DFT results

cubic CuO₄Rh₂; r²SCAN; net magnetization 0.11 μB per atom
trigonal Ni₃PtSeTe₃ [P3m1]; SevenNet-0 (machine-learned potential) (remark: without LO-TO splitting); ω_max(Γ) 197 1/cm
spinel LiNbO₄Zn, +1.6% [001] uniaxial strain, lateral dimensions fixed; vdW-DF-cx; orientationally averaged effective hole mass (harmonic average) 2.696 m_0
tetragonal FeMnNi₆ [P4/mmm]; r²SCAN; average DOS within approximately ±0.2 eV of the Fermi level 0.452 states/eV per atom; spin polarization near the Fermi level -39.72 %; largest local spin magnetic moment μ_spin 3.522 μ_B
α-NaO₃V, biaxial ε_∥ = -0.5%, (100) plane; SevenNet-0 (machine-learned potential); energy relative to the unstrained structure 0.124 meV atom⁻¹; half-trace of the in-plane stress tensor (compression negative) -0.269 GPa
orthorhombic CoNi₃Si₄ [Pmc2₁], +2.4% (001) biaxial strain, out-of-plane dimension fixed; GGA-PBE; average DOS within approximately ±0.4 eV of the Fermi level 0.330 states/eV per atom; half-trace of the in-plane stress tensor (compression negative) 7.618 GPa
trigonal GeHfO₄ [P3̄m1], P3m1 ordering, 38% unlike pairs; r2SCAN+rVV10; volume per atom 24.9 Å3/atom [lab value: GeHfO4 (I41/a): volume 10.34 Å³/atom (diffraction)]
orthorhombic As₂Ga₅P₂Sb [Imm2]; GFN1-xTB (tight binding); Debye temperature from elastic constants 289.3 K